Calculated properties

At the r2SCAN + SOC level, negative charge carriers (e⁻) in KSe$_{3}$ in C2, monoclinic (remark: The undoped crystal's own electrons and holes change the coefficient by 10 μV/K or more up to 10¹⁸ per cm³ at 600 K and up to 10¹⁹ at 900 K, and the second set's often at heavier doping and lower temperature too. Those values hang on the gap, and on giving electrons and holes the same relaxation time. r2SCAN usually makes a gap too narrow. HSE06 gives these bands a gap of 1.12 eV) shows a (PF/τ)_max (300 K) of 12 ×10¹⁰ W/(m K² s), a (PF/τ)_max (600 K) of 27 ×10¹⁰ W/(m K² s) and a (PF/τ)_max (900 K) of 34 ×10¹⁰ W/(m K² s). According to DFT-r2SCAN, Ba$_{2}$LaSbO$_{6}$ in C2/m, monoclinic has a static ε$_{r}$ of 21.9. In the lab, Ba2LaSbO6 (R-3) shows a static permittivity of 15.8 (polycrystal, resonant modes of a filled microwave cavity). At the r2SCAN+rVV10 level, CaGeSe$_{2}$ in Pmn2$_{1}$, orthorhombic (at T = 300 K) shows a lattice thermal conductivity along the a axis of 2.1 W/m-K, a lattice thermal conductivity along [010] of 0.83 W/m-K and a c-axis phonon thermal conductivity k$_{ph}$ of 1.9 W/m-K. According to DFT-r2SCAN, MgZn2WO6 in R3 (remark: signs depend on the cell's orientation) has an electronic part of the linear electro-optic coefficient r$_{33}$ of 0.04 pm/V, an electronic part of the linear electro-optic coefficient r$_{51}$ of -0.29 pm/V, an electronic part of the linear electro-optic coefficient r$_{13}$ of -0.28 pm/V, an electronic part of the linear electro-optic coefficient r$_{41}$ of 0.00 pm/V, an electronic part of the linear electro-optic coefficient r$_{22}$ of -0.33 pm/V and an electronic part of the linear electro-optic coefficient r$_{11}$ of -0.37 pm/V.